DFT results

InGaBAs3 (P3m1) / SevenNet-l3i5 (machine-learned potential) (remark: without LO-TO splitting) / highest phonon wavenumber at q = 0 (without LO–TO splitting) 620 cm-1
LaIrGe3 (I4mm), at a pressure of 6 GPa / MACE-MPA-0 (machine-learned potential) (remark: without LO-TO splitting) / highest phonon wavenumber at q = 0 (without LO–TO splitting) 266 cm-1
Tm3Mn3C (P21/c) / PBE / a-axis length 6.799 Å / unit-cell parameter b 11.41 Å / lattice parameter c 7.594 Å / conventional-cell β 114.4 deg
fluorite CdF2 (Fm-3m), at a pressure of 3 GPa / GW (G₀W₀@PBE) / calculated energy gap 5.70 eV [lab value: CdF2 (Fm-3m) at ambient pressure: band gap 7.8 eV (an indirect gap, at an unstated temperature)]
Mg3Zn5S8 (Pm) / PBEsol / calculated Eg (direct) 2.479 eV
K2LiVS4 (Fddd) / r2SCAN+rVV10 / hole effective mass (harmonic mean over directions) 1.614 m_e
TiTaMo2 (P4/mmm) / PBE / elastic-constant Debye temperature TD 239.9 K
Sn2CO6 (C2) / LDA (remark: without LO-TO splitting) / highest phonon wavenumber at q = 0 (without LO–TO splitting) 1060 cm-1